{"formula": "cubic zirconium(III) nitride", "case": "biaxially strained by +1.6% in the (110) plane, cell otherwise fixed", "measured": "unstrained ZrN (Fm-3m): band gap = 0 eV (a metal, no gap)", "xc": "AM05", "theoretical band gap [eV]": 0.0}
{"formula": "Sn2RbCsO3", "sg": "R-3m, #166", "case": "-2.4% biaxial strain parallel to (10-10)", "xc": "LDA", "volume [Å³ per atom]": 23}
{"formula": "ordered W0.2Mo0.8C", "sg": "P-6m2, #187", "xc": "GGA-PBEsol", "lowest optical phonon at the zone centre (negative if imaginary) [cm⁻¹]": 114.1, "resistivity from phonons at 300 K (in the basal plane) [μΩ cm]": 7.706, "resistivity from phonons at 300 K (along c) [μΩ cm]": 10.13, "electron-phonon coupling constant λ": 0.169, "electrons' mean free path at 300 K [nm]": 23.06}
{"formula": "ordered MoGe0.25Sn0.75", "sg": "P-6m2, #187", "xc": "HLE17", "density of states within about 0.2 eV of the Fermi level [states/eV per atom]": 0.758}
{"formula": "Sn2Si7Ge", "sg": "Cm", "xc": "HSE", "theoretical band gap [eV]": 0.8}
{"formula": "GaS (gallium monosulfide)", "sg": "R-3m, #166", "measured": "GaS (3-layer polytype, R-3m): band gap = 2.55 eV (film, room-temperature photoluminescence)", "xc": "LDA", "theoretical smallest direct gap [eV]": 1.429}
{"formula": "MnCoTe", "sg": "F-43m", "case": "-3% uniaxial strain along [111]", "xc": "rMS-RPBEl", "magnetic moment [μB per atom]": 1.3}
{"formula": "BaSr2CaTe4", "sg": "Cmmm", "xc": "MN15-L", "theoretical smallest direct gap [eV]": 1.757}